DFT results

delafossite CuAlO2 (space group R-3m) (-1.6% biaxial strain in the (0001) plane) was studied in r²SCAN, where its volume equals 9.6 Å³/atom. Measurements on unstrained CuAlO2 (R-3m) find a volume of 10.04 Å³/atom (diffraction).
Pb2TiTaO6 (space group I4/m) was studied in GGA-PBE, where its volume equals 13.1 Å³/atom.
RbSrVO3 (space group Cmce) was studied in r²SCAN, where its net magnetic moment equals 0.00 μB/atom.
Within GGA-PBEsol, bcc Ru is found to have a density of 12.22 g/cm³, a mean distance to the nearest neighbour of 2.613 Å, a lattice constant a of 3.018 Å and a mean distance from the Ru site to its 8 nearest neighbours of 2.613 Å. Measurements on Ru (hcp, P63/mmc) find a density of 12.4 g/cm³ (293 K).
PbCd3Se2Te2 (space group Pm) (-1.6% biaxial strain in the (010) plane) was studied in SevenNet-l3i5 (machine-learned potential), where its volume equals 35.1 Å³/atom.
A free-standing 2D crystal of Nb₂ZrHfSe₈ was studied in DFT-LDA, where its work function equals 5.26 eV.
Within DFT-LDA, Bi₂Te₃ (space group R3̄m, #166) is found to have a volume of 33.1 Å³/atom. When it is measured, the volume is 33.95 Å³/atom (diffraction).
Within GGA-PBE, GeSb2S4 (space group I-4m2) is found to have a volume of 23.5 Å³/atom.
NbOCl₃ (space group P4₂/mnm, #136) (under 3 GPa pressure) was studied in DFT-LDA, where its mean electron effective mass equals 0.93 m_e.
zinc blende Sn₀.₅Ge₀.₅ was studied in GGA-PBE (remark: without LO-TO splitting), where its highest zone-center phonon frequency equals 217 cm-1.
OsNbLi₂O₆ (space group R3, #146) ((0001) in-plane biaxial strain of -2.4%) was studied in GGA-PBEsol, where its density of states within about 0.2 eV of the Fermi level equals 0.425 states/eV per atom, its spin polarisation near the Fermi level equals 41.94 % and its largest spin moment on one atom equals 0.860 μB.
Within MACE-MPA-0 (machine-learned potential), Pb2TiSnO6 (space group P4mm) (-1% biaxial strain in the (001) plane) (remark: doubtful: it relaxed to a cell whose proportions differ from the given one's by over 8%) is found to have an energy relative to the unstrained cell of -2.743 meV/atom and a mean in-plane stress, positive in tension of 4.408 GPa.
A sheet of SnSe was studied in GGA-PBE, where its mean distance to the nearest neighbour equals 2.740 Å, its height between the outermost atoms equals 1.560 Å, its lattice constant a equals 3.902 Å and its mean distance from the Sn site to its 3 nearest neighbours equals 2.740 Å.
ZrPbO₃ (space group Pm3̄m, #221) (under 5 GPa pressure) was studied in PET-MAD-S 1.6 (machine-learned potential) (remark: without LO-TO splitting), where its highest zone-center phonon frequency equals 591 cm-1.
Zn2STe (space group P3m1) (P3m1 order with 12% unlike pairs) was studied in PBEsol+U (remark: doubtful: it includes the strain energy of another functional's geometry), where its energy relative to the P3m1 order with 25% unlike pairs equals -1.272 meV/atom.
NiFe₄B₂As (space group I4/mcm, #140) was studied in GGA-PBE, where its volume equals 10.0 Å³/atom.